Al3PSb2 (P3m1); HSE06; calculated bandgap 0.99 eV
Pt4Cu3 (R3); PBEsol; calculated bandgap 0.00 eV
Ga2B3P5 (Imm2); SCAN0; calculated bandgap 1.71 eV
cubic double perovskite TaScBa2O6; HSE06; calculated bandgap 4.70 eV; vs experiment: band gap = 4.66 eV (powder, diffuse reflectance)
ScSb3Se4Te2 (Pm); HSE06+D3(BJ); calculated bandgap 0.71 eV
BaAl2O4 (Ama2); DD-RSH-CAM; calculated bandgap 7.76 eV; vs experiment: BaAl2O4 (P63): optical gap = 6.5 eV (roughly, at 10 K, by ultraviolet excitation spectroscopy, on a powder)
MgCaSrTe3 (C2/c); PBEsol+D3(BJ); calculated bandgap 1.75 eV
WTeSe4 (P2/m); rVV10; calculated bandgap 0.00 eV
Al2Ga2PAs3 (P3m1); r2SCAN; calculated bandgap 1.52 eV
3R-MoTe2; PBEsol+DMFT; calculated bandgap 0.80 eV; vs experiment: MoTe2 (2H, P63/mmc): band gap = 0.88 eV (300 K, infrared measurement at ambient conditions)
K2ZnGeCl6 (R3), -1.5% biaxial strain in the (10-10) plane; B3LYP; calculated bandgap 5.18 eV
ZnNa2SiS2Se2 (Fmm2), (010)-plane biaxial strain: +2.4%; PBEsol; calculated bandgap 0.96 eV
MgKAs (P4/nmm); r2SCAN; calculated bandgap 1.79 eV
ZnCa2O3 (P2_1/m); HSE06; calculated bandgap 4.67 eV
AlGaHgTe2Se2 (C2); HISS; calculated bandgap 2.12 eV
Ga2Ru (Fddd), +2% biaxial strain in (100), no Poisson relaxation; HSE06; calculated bandgap 0.41 eV; vs experiment: unstrained Ga2Ru (Fddd): band gap = 0.42 eV